DFT results

* KLi2BO3 (space group Pmmn): r2SCAN meta-GGA bulk elastic modulus 50 GPa
* ordered Ga0.5Al0.5N (space group P3m1): DD-r²SCANH with spin-orbit coupling calculated band gap 4.95 eV
* Ni2BiS (space group Pmma), (001) surface, no spin: r2SCAN meta-GGA work function φ 4.16 eV
* Na2HgO2 (space group I4/mmm), (110) surface: r2SCAN meta-GGA ionization potential (IP) 4.97 eV
* LiCuAl2Te4 (space group I-4): r2SCAN meta-GGA volume 28.5 Å3/atom
* Ag4Zn7In4AsTe16 (space group I-4): HSEsol heat of formation -0.37 eV/atom
* ZnFeCrO4 (space group Imma), (101) surface: r²SCAN+U surface formation energy 1.62 J m-2
* TiAu2 (space group I4/mmm), treated as non-magnetic: r2SCAN meta-GGA shear modulus 39.6 GPa, Young's modulus E 110 GPa
* NaCaBi2 (space group P4/mmm): r2SCAN meta-GGA volume 29.2 Å3/atom
* ScGa (space group Cmcm): PBEsol, quasi-harmonic to first order α_L (directional mean, 300 K, PBEsol) 11.1 ppm/K, mean linear CTE (300–1000 K, PBEsol) 11.6 ppm/K, average Grüneisen parameter at 300 K (PBEsol) 1.28, (∂P/∂T)_V at 300 K from PBEsol 2.65 MPa/K
* KBaPrWO6 (space group F-43m): the study of doping limits (r²SCAN, against HSE06's band edges) n-type doping limit below the conduction band minimum 0.48 eV, p-type Fermi level limit above E_v 2.29 eV
* Mn2Fe3Al3 (space group Immm): r2SCAN meta-GGA γ (most stable face and termination) 1.76 J m-2
* barium yttrium oxide (BaY2O4) (space group Pnma), site: Ba: r²SCAN+U, at the ground state's structure estimated depth of the Ce³⁺ 5d level below the conduction band edge 0.53 eV
* PtGe64 (space group R-3m), Rh at an interstitial site: the study of a defect (r²SCAN, against HSE06's band edges) E_form (mid-gap Fermi level, growth conditions favoring the defect) 2.08 eV, interstitial formation energy at mid-gap (elemental reference) 0.82 eV
* NaScGe2O6 pyroxene, neutral vacancy on the O sublattice, O-rich conditions: r2SCAN meta-GGA energy of formation 3.80 eV
* Mg7Ag2 (space group P-3m1): r2SCAN meta-GGA heat of formation -0.08 eV/atom
* Cs2Cu2TiSe4 (space group P42/mcm): r²SCAN+rVV10 volume 26.9 Å3/atom; vs experimental value: volume 27.08 Å³/atom (153 K, diffraction)
* BaCu4Ge2 (space group R-3m): r2SCAN meta-GGA ρ_calc 7.09 g/cm^3, formation energy with respect to competing phases 47 meV atom⁻¹, cohesive energy E_c 3.85 eV/atom, density of states at the Fermi energy 0.33 per eV per atom
* barium metatantalate (BaTa2O6) (space group Pbam), (110) slab: r2SCAN meta-GGA surface formation energy 1.03 J m-2
* dolomite-type barium titanium borate: HSE06 hybrid DFT (remark: or more) HSE06 conduction-band effective mass in the heavy-mass direction 50 mₑ
* MgGa5 (space group P6/mmm): r²SCAN+rVV10 ρ_calc 5.37 g/cm^3, formation energy with respect to competing phases 219 meV atom⁻¹, cohesive energy E_c 2.69 eV/atom, density of states at the Fermi energy 0.37 per eV per atom
* ZnBeSi2N4 (space group I-4), (110) surface: r2SCAN meta-GGA surface formation energy 2.43 J m-2
* Er3CuSiS7 (space group P6_3): HSE06 hybrid DFT (remark: 4f levels left out) calculated band gap 2.82 eV
* SrPdGa3 (space group Cmcm): DFT-LDA heat of formation -0.66 eV/atom
* PrHfSbO6 (space group P312): HSE06 with spin-orbit coupling where it matters, at 300 K (remark: without spin-orbit coupling) m*_DOS,e (HSE06) 0.49 mₑ
* Bi2W3O10(TeO3)2 (space group C2/c), Sn on Te's site: the study of a defect in HSE06 (with r²SCAN's lattice and size correction) acceptor transition level of the defect above the valence band maximum (HSE06) 2.31 eV, distance of the deepest charge transition level from the closer band edge, calculated with HSE06 2.02 eV
* Mg8Cd3SnS12 (space group P1): r²SCANh calculated minimum vertical gap between the valence and conduction bands 2.64 eV, calculated E_g^SOC 2.34 eV, ρ_calc 3.00 g/cm^3, formation energy with respect to competing phases 67 meV atom⁻¹
* Ti3InN(100) surface (space group Pm-3m): r2SCAN meta-GGA (remark: on the Ti2N side of (100), next to Ti) N2 dissociation barrier relative to the adsorbed molecule at the r2SCAN level 0.83 eV
* NiTeO3 (space group Pnma): HSE06, on the structure from r²SCAN+U electronic contribution to the dielectric constant 5.04
* Y4GeS3(100) surface (space group I4/mmm): r²SCAN+rVV10 work function φ 2.78 eV
* Fe5CoGa6 (space group Cmmm): r2SCAN meta-GGA maximum local moment m_max 2.63 μB, net magnetization 0.09 T, Fermi-level spin polarization magnitude 26 %, energy of the lowest non-ferromagnetic order relative to the ferromagnetic state -125 meV per magnetic atom
* KMgBO3 (space group P2_13), neutral vacancy on the B sublattice, B-rich conditions: r2SCAN meta-GGA energy of formation 9.29 eV